Formula	Space group	Method	Remark	Result	experimental value
Au2InLi	Fm-3m	r2SCAN, from the optical spectrum	-	Drude plasma frequency 8.16 eV	-
InLaPd2	P6_3/mmc	DFT-r2SCAN	-	unscreened plasma frequency ωp from the r²SCAN functional 4.76 eV; r2SCAN resistivity of a square wire of width 8 nm at 300 K 27.8 μΩ cm; ρph(77 K) from Ziman's formula with r2SCAN 4.25 μΩ cm; temperature coefficient of the phonon-limited resistivity at 300 K in r2SCAN 0.34 % per K; r2SCAN Drude scattering time τ at 300 K 10.8 fs; ratio of the resistivity along the least conductive direction to that along the most conductive 2.57	-
AgTaO3 (silver tantalate)	P-1	DFT-r2SCAN	-	net magnetization 0.0 Bohr magnetons per atom	-
HfTi2B4	Immm	DFT-r2SCAN	-	resistivity ρ at 300 K 13 μΩ cm	-
Lu4S5	I4/m	DFT-r2SCAN	-	net magnetization 0.0 Bohr magnetons per atom	-
AuSc	Pm-3m	r2SCAN, for the best-conducting or the mean polarisation	above a zero of ε1 at 2.22 eV that is too damped to count	first plasmon energy Ep (best-conducting or mean polarisation) 11.99 eV	-
Ba2Ca(BO3)2	C2/m	DFT-r2SCAN	-	crystallographic density Dx 4.72 g/cm³; signed distance to the hull of all other phases (positive above) -35 meV/atom; cohesive energy (E_coh) 6.34 eV/atom	-
AcKSe4Si	P2_1	r2SCAN+rVV10	-	net magnetization 0.0 Bohr magnetons per atom	-
CsAu3S2	P-3m1	DFT-r2SCAN	-	average volume per atom 30 Å³/atom	volume 28.11 Å³/atom (diffraction)
NaCuTe	P4/nmm	DFT-r2SCAN	-	average volume per atom 23 Å³/atom	volume 22.73 Å³/atom (diffraction)
LiSCN (lithium thiocyanate)	Amm2	r2SCAN+rVV10	-	net magnetization 0.0 Bohr magnetons per atom	-
C3O5Ti7	P3m1	r2SCAN+rVV10	the magnetic order is undecided	net magnetization 0.1 Bohr magnetons per atom	-